First-principles data

WSe<sub>2</sub> (P-6m2), P = 2 GPa; MS-PBEl; directionally averaged hole effective mass (harmonic mean) 0.900 m₀; vs measured: WSe2 (monolayer, P63/mmc): hole mass = 0.45 m_e (monolayer, temperature dependence of Shubnikov-de Haas oscillation amplitude)
CsHfBr<sub>3</sub> (P6<sub>3</sub>/mmc), with the lattice vectors of CsHfI<sub>3</sub>; r2SCAN; average nearest-neighbor distance ⟨d<sub>NN</sub>⟩ 3.048 angstrom; average of the 2 shortest interatomic distances from the Br site 2.797 angstrom
Zn<sub>8</sub>Sn (I4/mmm); PET-OMat-S (machine-learned potential) (remark: without LO-TO splitting); highest Γ-point phonon frequency 151 cm⁻¹
Au<sub>2</sub>Al<sub>2</sub>GeO<sub>6</sub> (C2/m); r2SCAN-L; calculated E<sub>g</sub>^dir 1.036 eV
Ga<sub>4</sub>SbN<sub>3</sub> (P6<sub>3</sub>mc); PET-OMat-S (machine-learned potential); B<sub>0</sub> 93 GPa
Mg<sub>6</sub>Cd<sub>2</sub>Zn<sub>4</sub>Te<sub>3</sub>Se<sub>9</sub> (Pm); PET-OMat-S (machine-learned potential); softest optical mode frequency at q = 0 (negative if unstable) 22.98 cm⁻¹
PtMn<sub>7</sub> (P-6m2); r2SCAN; D(E) averaged from about 0.2 eV below to about 0.2 eV above E<sub>F</sub> 1.173 states/eV per atom
Ba<sub>6</sub>SSe<sub>3</sub>Te<sub>2</sub> (C2/m), -2.4% biaxial (100) strain at constant perpendicular cell length; PET-OMat-S+D3(BJ) (machine-learned potential); E(ε) − E(0) 14.62 meV per atom; avg. in-plane stress (+ = tension) -2.786 GPa
Sb<sub>6</sub>TeO<sub>12</sub> (R-3); MS2; electron band mass 1.80 m₀
RuTi<sub>4</sub>Al<sub>5</sub> (P4/mmm); PET-MAD-S 1.6 (machine-learned potential); elastic constant C<sub>44</sub> 102.0 GPa; Hill-averaged Poisson ratio 0.246; polycrystalline longitudinal sound velocity 6.930 km/s; transverse acoustic velocity v<sub>T</sub> in polycrystalline form 4.021 km/s; Debye temperature Θ<sub>D</sub> from the average sound velocity 530.7 K
RuFe2ZnC (P4/mmm), at 15 GPa; PBEsol; net spin moment 0.68 Bohr magnetons per atom
C8H6Te2 (P21/c); DD-r2SCANH; calculated bandgap energy 3.74 eV
zinc-blende CdS (F-43m), +3% uniaxial strain along [110], other dimensions held; HSE06; electron band mass 0.16 m₀; vs measured: unstrained CdS (phase not stated): electron mass = 0.2 m_e (isotropic)
Hg<sub>2</sub>MgSeTe<sub>2</sub> (P3m1), with the lattice vectors of Hg<sub>2</sub>CdSeTe<sub>2</sub>; PET-MAD-S 1.6 (machine-learned potential); elastic constant C<sub>44</sub> 10.83 GPa; Hill-averaged Poisson ratio 0.346; polycrystalline longitudinal sound velocity 2.922 km/s; transverse acoustic velocity v<sub>T</sub> in polycrystalline form 1.418 km/s; Debye temperature Θ<sub>D</sub> from the average sound velocity 147.4 K
SnTeS<sub>4</sub> (P-1), under biaxial strain of +0.5% in the (100) plane; r2SCAN+D3(BJ); longest Te bond length in the first coordination shell 2.849 angstrom; strain perpendicular to the (100) plane -0.438 %
AlRuNi<sub>2</sub>C (P4/mmm); PBEsol; B<sub>0</sub> 242 GPa